DFT results

With r²SCAN, we obtain for SnGe$_3$Si$_2$N$_8$ (space group Pm) ((001) plane strained biaxially by +2.4%) an E$_{strained}$ − E$_{unstrained}$ of 11.71 meV atom⁻¹ and an average of the two in-plane principal stresses (tension taken as positive) of 6.133 GPa. With GFN1-xTB (tight binding), we obtain for SnGe (space group I-4m2) (+2.4% equibiaxial strain in (001), other strain components zero) an E$_{strained}$ − E$_{unstrained}$ of 13.70 meV atom⁻¹ and an average of the two in-plane principal stresses (tension taken as positive) of 2.964 GPa. With PBE+D3(BJ), we obtain for trigonal S$_2$Te$_2$VW (space group P3m1) ((0001) biaxial strain, ε = +4.5%) a net magnetization of 0.12 Bohr magnetons per atom. With PBE, we obtain for BaSrMg$_4$Sb$_4$ (space group P-3m1) a lowest zone-center optical phonon frequency (negative if imaginary) of 42.35 cm-1. Experiment gives SrTiO3 (perovskite) a band gap of 3.2 eV (indirect, approximate). With HSEsol, we obtain for SrTiO3 (space group Amm2) a calculated band-gap energy of 3.37 eV. With r2SCAN+D3(BJ), we obtain for LaAgO2 (space group R-3m) (at 2.5 GPa) a cell volume per atom of 18.7 Å3/atom. With AM05, we obtain for CoPd$_3$SiGe$_3$ (space group Pm) a formation enthalpy of -0.45 eV/atom. Calculations on CrMoN$_2$ (space group P3m1) with PET-OMat-S (machine-learned potential) yield a lowest zone-center optical phonon frequency (negative if imaginary) of -75.45 cm-1. With AM05, we obtain for WAl (space group P-6m2) a cell volume per atom of 15.2 Å3/atom. Calculations on TaNbVN$_3$ (space group P3m1) (under an applied pressure of 6 GPa) with SevenNet-l3i5 (machine-learned potential) yield a cell volume per atom of 9.9 Å3/atom. Calculations on IrPtGe$_2$ (space group Pmc2$_1$) ((010) plane strained biaxially by -3.6%) with MACE-MPA-0 (machine-learned potential) yield an E$_{strained}$ − E$_{unstrained}$ of 36.32 meV atom⁻¹ and an average of the two in-plane principal stresses (tension taken as positive) of -10.28 GPa. With PBE+D3(BJ), we obtain for SbTaS4 (space group Cm) (at 1.5 GPa) a distance from tantalum to the furthest atom in its first coordination sphere of 2.497 Å and a relative volume change of -4.061 %. Calculations on HfSiTe (space group P4/nmm) with LDA yield an average DOS within approximately ±0.2 eV of the Fermi level of 0.174 states/eV per atom. Calculations on Ni$_4$GeSi (space group P-6m2) with WC yield an average DOS within approximately ±0.2 eV of the Fermi level of 0.586 states/eV per atom. With PBEsol, we obtain for NdIr$_3$B$_2$ (space group P6/mmm) (+2.4% [11-20] uniaxial strain) a calculated band-gap energy of 0.00 eV. Calculations on TiSi$_3$O$_8$ (space group I-42d) (atomic ordering with I212121 symmetry) with MACE-MPA-0 (machine-learned potential) yield an energy relative to the ordered P-4m2 structure of -13.97 meV atom⁻¹. Calculations on WMoSTe$_3$ (space group P3m1) ((0001) plane strained biaxially by +1%) with rev-vdW-DF2 (remark: doubtful: the gap is so narrow that the bands may be crossed or inverted) yield a calculated band-gap energy of 0.08 eV. Calculations on Heusler TmAu$_2$In with PBE+U yield a calculated band-gap energy of 0.00 eV. Calculations on Mg2CdHgTe4 (space group Cm) with PET-OMat-S (machine-learned potential) yield a bulk elastic modulus of 35 GPa. With PBE, we obtain for Sr2ZrPbO6 (space group C2/m) a formation enthalpy of -2.50 eV/atom. Measurements on unstrained FeSb2 (Pnnm) find a volume of 20.32 Å³/atom (diffraction). Calculations on FeSb$_2$ (iron diantimonide) (space group Pnnm) ((010) plane strained biaxially by -1.5%) with PBEsol yield a cell volume per atom of 18.8 Å3/atom. With PBEsol, we obtain for TiVO$_4$ (space group Cmmm) ((010) plane strained biaxially by +1%) a net magnetization of 0.17 Bohr magnetons per atom. With PET-MAD-S 1.6 (machine-learned potential), we obtain for Zr$_2$Si$_3$C$_5$ (space group R3m) a lowest zone-center optical phonon frequency (negative if imaginary) of 45.60 cm-1. With PBEsol, we obtain for Ti$_2$HfCN$_2$ (space group Imm2) (+1% [100] uniaxial strain) a unit-cell edge length a of 3.111 Å, a length of lattice vector b of 4.330 Å, a c-axis length of 9.216 Å, a density of 8.407 g/cc, a mean NN distance of 2.140 Å and a shortest Hf–neighbor distance in the first coordination shell of 2.165 Å. In experiments on unstrained Si3N4 (amorphous), the band gap is 5.0 eV (298 K). Calculations on beta-Si3N4 (space group P63/m) (-1.2% uniaxial strain along [1-100]) with PBEsol yield a calculated band-gap energy of 4.11 eV. Calculations on PrYAl$_4$ (space group F-43m) with MACE-MPA-0 (machine-learned potential) yield a cell volume per atom of 21.2 Å3/atom. Calculations on ZnSnO2 (space group P4mm) (at 4 GPa) with PBE+D3(BJ) yield a relative volume change of -11.51 %. With PBEsol, we obtain for KBe$_2$BO$_3$F$_2$ (space group R-3c) (+1.2% [0001] uniaxial strain) an average lateral strain of -0.072 %. Calculations on Ca$_3$AsSb (space group Pmm2) with RPBE yield an effective mass of electrons of 0.79 m0. With r2SCAN+D3(BJ), we obtain for AuGaO$_2$ (space group P4/mmm) a mean Fermi speed of 1.906 10⁵ m/s. With PBEsol, we obtain for Fe$_{13}$Mn$_3$ (space group P4/mmm) ((001) plane strained biaxially by -0.75%) a unit-cell edge length a of 5.536 Å, a c-axis length of 5.578 Å, a density of 8.654 g/cc, a mean NN distance of 2.400 Å, a shortest Fe–neighbor distance in the first coordination shell of 2.397 Å and a distance from iron to the furthest atom in its first coordination sphere of 2.409 Å. Calculations on a sheet of SnGeS2Se2 (+2% uniaxial strain along a shortest lattice vector, other dimensions held) with r²SCAN yield an ionization energy of 6.33 eV.